compound, space group, case, measured, method, result
double perovskite Ba2CdWO6, Fm-3m, -, -, mTASK, calculated Eg^dir 4.324 eV
germanium oxide (GeO2), Pna21, -, "GeO2 (rutile, P42/mnm): band gap 4.6 eV (single crystal, spectroscopic ellipsometry)", DSH, calculated Eg^dir 8.412 eV
MgCdZn2O4, R3m, -, -, r²SCAN, calculated Eg^dir 0.793 eV
cadmium orthostannate (Cd2SnO4), Pbam, -, -, r2SCAN+SOC, calculated Eg^dir 1.148 eV
2H-tungsten diselenide, -, applied [11-20]–[1-100] shear of +2.4%, "unstrained WSe2 (2H, P63/mmc): smallest direct gap 1.73 eV", HISS, calculated Eg^dir 2.122 eV
La1 O6 Pt1 Sb1, P312, biaxially strained by +0.8% in the (0001) plane, -, PBEsol, calculated Eg^dir 2.410 eV
hexagonal lithium peroxide, P63/mmc, -, "optical gap 3.0 eV (powder, 295 K, UV/Vis diffuse reflectance)", DD-RSH-CAM, calculated Eg^dir 7.002 eV
K2SeI4, I4/mmm, -, -, DSH, calculated Eg^dir 3.416 eV
Ca1 Cd1 H6 Ru1, Cm, same cell size and shape as BaRuCdH6, -, DD-PBE0, calculated Eg^dir 3.212 eV
Cs2SrMg2S4, C2/m, -, -, PBEsol+D3(BJ), calculated Eg^dir 2.860 eV
wurtzite zinc(II) selenide, P63mc, biaxially strained by +2% in the (11-20) plane, "unstrained ZnSe (wurtzite, P63mc): band gap 2.8 eV (300 K, direct)", HSE06, calculated Eg^dir 2.208 eV
Mg2 Mn2 S3 Te1, Pm, -, -, HSEsol, calculated Eg^dir 2.100 eV; reciprocal of the direction-averaged inverse hole effective mass 0.485 m_0; highest spin moment of any atom 4.374 μB
As2 Ba3 Br3 P1 Sr3, Cm, biaxially strained by +2.4% in the (010) plane, -, HSE06, calculated Eg^dir 2.067 eV
As1 Lu1 O8 P1 Y1, I-4m2, -, -, HISS, calculated Eg^dir 7.543 eV
Cd3 Pb1 Se3 Te1, Pmm2, biaxially strained by -3% in the (010) plane, -, HSE06, calculated Eg^dir 1.996 eV
aluminium sulphide (Al2S3), Imm2, same cell size and shape as Al2Se3, "unstrained Al2S3 (α, P61): band gap 4.1 eV (300 K)", HSE06, calculated Eg^dir 3.255 eV